Calculated properties

| formula | symmetry | case | measured | method | average volume per atom [Å^3/atom] |
|---|---|---|---|---|---|
| P₂Y | P6/mmm, no. 191 | - | - | PW91 | 19.0 |
| BaIn₂Si₂ | P4mm, no. 99 | - | - | PET-OMat-S (machine-learned potential) | 32.6 |
| MgPb | Pmma | +3% biaxial strain in the (001) plane | - | MACE-MPA-0 (machine-learned potential) | 26.7 |
| Ag | R3̄m, no. 166 | external pressure of 4 GPa | Ag (Fm-3m) at ambient pressure: volume = 17.06 Å³/atom (diffraction) | SCC-DFTB (tight binding) | 18.6 |
| cubic Laves phase Au₂Na | - | -1.5% equibiaxial strain in (001) | unstrained Au2Na (Fd-3m): volume = 20.16 Å³/atom (diffraction) | PET-MAD-S 1.6 (machine-learned potential) | 20.1 |
| ilmenite-type MnO₃Sn | - | - | volume = 12.02 Å³/atom (diffraction) | PET-OMat-S (machine-learned potential) | 12.6 |
| O₅TiW | I4mm, no. 107 | - | - | DFT-LDA | 17.1 |
| Mg2Cu2SiGeO8 | Imm2 | +2.4% biaxial strain in the (100) plane | - | DFT (PBEsol) | 10.1 |
| pyrophanite (MnO₃Ti) | - | -1% [0001] uniaxial strain | unstrained MnO3Ti (R-3): volume = 10.89 Å³/atom (diffraction) | DFT (PBEsol) | 10.5 |
| CoGeW | P3₁12, no. 151 | - | - | DFT-LDA | 13.0 |
| ZnSiN2 | P3m1 | +2% uniaxial strain along [0001] | - | DFT (PBE) | 10.9 |
| AuIn₂ | Fm3̄m, no. 225 | - | volume = 22.91 Å³/atom (diffraction) | SevenNet-0 (machine-learned potential) | 25.0 |
| AsGa₃P₂ | P3m1, no. 156 | external pressure of 2 GPa | - | PET-MAD-S 1.6 (machine-learned potential) | 20.5 |
| O₅Ta₂ | Cmmm, no. 65 | - | O5Ta2 (Pmmm): volume = 12.73 Å³/atom (diffraction) | DFT (PBE) | 14.2 |
| ordered Si₀.₈₇₅Ge₀.₁₂₅ | P4̄3m, no. 215 | -2.4% equibiaxial strain in (001) | - | GFN1-xTB (tight binding) | 21.7 |
| cubic BaTiO3 | Pm-3m | +1.5% uniaxial strain along [111] | unstrained BaTiO3 (Pm-3m): volume = 12.89 Å³/atom (diffraction) | DFT-LDA | 12.4 |
| O₅SnW | Cc, no. 9 | external pressure of 6 GPa | - | SevenNet-l3i5 (machine-learned potential) | 11.9 |
| ordered Zr₀.₅Ti₀.₅O₂ | Cmmm, no. 65 | -2.4% equibiaxial strain in (100) | - | optB88-vdW | 11.4 |
| AlAs₃Ga₂ | P4̄m2, no. 115 | P4̄m2 configuration, 22% heteroatomic pairs | - | MACE-MPA-0+D3(BJ) (machine-learned potential) | 22.8 |
| CuZn2GaSe4 | R3m | +1% biaxial strain in the (0001) plane | - | MACE-MPA-0 (machine-learned potential) | 24.0 |
| Hf₂N₃V | P2/m, no. 10 | - | - | MACE-MPA-0 (machine-learned potential) | 10.9 |
| BaMgO₈Sn₂Sr₂ | P3̄m1, no. 164 | - | - | rigid-ion Morse (force field) | 15.9 |
| MoNaS₃ | Pm3̄m, no. 221 | external pressure of 3 GPa | - | DFT-LDA | 19.7 |
| chalcopyrite MgN₂Si | - | - | - | DFT (PBE) | 10.9 |
| AlAs₂In₃P₂ | R3m, no. 160 | -1.5% [11̄00] uniaxial strain | - | DFT (PBE) | 26.3 |
| MgO₂Sn | P4mm, no. 99 | - | - | SevenNet-l3i5+D3(BJ) (machine-learned potential) | 16.6 |
| BiSbSeTe₂ | Cm, no. 8 | - | - | PET-MAD-S 1.6+D3(BJ) (machine-learned potential) | 32.0 |
| CuPt-ordered InGaP2 | R3m | - | - | DFT-LDA | 22.4 |
| HfO₄Sn | Pmmn, no. 59 | external pressure of 8 GPa | - | SevenNet-0 (machine-learned potential) | 11.1 |
| TiCuBi | P63/mmc | - | - | DFT (PBEsol) | 17.8 |
| Cs4Rb2V2O7 | P21/c | - | - | PBE+U | 24.1 |
| ordered W₀.₇₅Mo₀.₂₅O₃ | P4mm, no. 99 | - | - | SevenNet-0 (machine-learned potential) | 14.5 |